compound & space group & functional & remark & cell volume per atom [Å³/atom] & experiment \\
\hline
hexagonal-diamond germanium & P6$_{3}$/mmc, hexagonal & PET-OMat-S+D3(BJ) (machine-learned potential) & - & 23.2 & Ge (Fd-3m): volume 22.63 Å³/atom (298 K, diffraction) \\
Pb2CaWO6 & I4/m & GGA-PBEsol & - & 13.9 & - \\
Si2CGe & Pmn21 & GGA-PBE & - & 15.2 & - \\
Sc4AlRu3 & Im-3m & GGA-PBEsol & - & 16.5 & - \\
ordered ScAl$_{0.5}$Ga$_{0.5}$O$_{3}$ & Cm, monoclinic & SevenNet-l3i5 (machine-learned potential) & - & 11.9 & - \\
PbSb2O6-type CaSb2O6 & P-31m & r²SCAN+D3(BJ) & - & 13.2 & volume 13.27 Å³/atom (294 K, diffraction) \\
Al3AsN2 & Cmc21 & MACE-MPA-0 (machine-learned potential) & - & 13.7 & - \\
VTaTe4 & P2/m & PBE+D3(BJ) & - & 24.7 & - \\
RuNi & P4/mmm, tetragonal & SevenNet-0 (machine-learned potential) & - & 12.5 & - \\
beta-lithium sulfate & P2$_{1}$/c, monoclinic & GGA-PBE & - & 12.6 & volume 11.70 Å³/atom (diffraction) \\
Pb3S2Se & P-3m1 & PET-OMat-S (machine-learned potential) & - & 28.0 & - \\
AlB$_{4}$As$_{5}$ & R3m, rhombohedral & PET-OMat-S (machine-learned potential) & - & 15.6 & - \\
Au2Cu & P-3m1 & GGA-PBE & - & 16.4 & - \\
CaCuP & P6$_{3}$/mmc, hexagonal & GGA-PBEsol & - & 17.8 & - \\
ordered Sn$_{0.5}$Si$_{0.5}$O$_{2}$ & P2, monoclinic & SevenNet-0+D3(BJ) (machine-learned potential) & - & 14.8 & - \\
dhcp Co & P63/mmc & MACE-MPA-0 (machine-learned potential) & - & 10.9 & Co (Fm-3m): volume 11.13 Å³/atom (diffraction) \\
Au & I4/mmm & GGA-PBEsol & - & 17.4 & Au (Fm-3m): volume 16.96 Å³/atom (diffraction) \\
VW$_{2}$Si$_{3}$Ge$_{3}$ & Cm, monoclinic & GGA-PBE & - & 14.3 & - \\
SiO2 & Cc & non-SCC DFTB (tight binding) & - & 14.3 & volume 14.74 Å³/atom (diffraction) \\
Cd$_{2}$ZnSSe$_{2}$ & I$\bar{4}$m2, tetragonal & GGA-PBE & - & 26.3 & - \\
Mg$_{2}$PBr & P$\bar{6}$m2, hexagonal & AM05 & - & 25.0 & - \\
W$_{2}$CrN$_{3}$ & P1, triclinic & GGA-PBE & - & 9.8 & - \\
ZrTi$_{2}$NbB$_{8}$ & Cmmm, orthorhombic & r²SCAN & - & 9.2 & - \\
PdNiGe$_{2}$ & Pmn2$_{1}$, orthorhombic & MACE-MPA-0 (machine-learned potential) & - & 15.2 & - \\
ordered Hf$_{0.5}$Ti$_{0.5}$C & R$\bar{3}$m, rhombohedral & GGA-PBEsol & - & 11.1 & - \\
SnGe2C3 & Imm2 & MACE-MPA-0 (machine-learned potential) & - & 13.3 & - \\
ordered Hf$_{0.25}$Zr$_{0.75}$Mn$_{2}$ & P3m1, trigonal & GGA-PBEsol & - & 13.7 & - \\
Sc4MgZnO8 & F-43m & MACE-MPA-0 (machine-learned potential) & - & 12.2 & - \\
NbWSi$_{4}$ & P$\bar{1}$, triclinic & GGA-PBEsol & - & 13.9 & - \\
ordered In$_{0.5}$Ga$_{0.5}$AlO$_{3}$ & P1, triclinic & GGA-PBEsol & doubtful: it relaxed to a cell whose proportions differ from the given one's by over 8% & 10.7 & - \\
SrCaGe & Pnma & PET-MAD-S 1.6 (machine-learned potential) & - & 30.4 & volume 30.77 Å³/atom (diffraction) \\
C40 CrSi2 & P6222 & GGA-PBE & - & 11.9 & volume 12.02 Å³/atom (diffraction) \\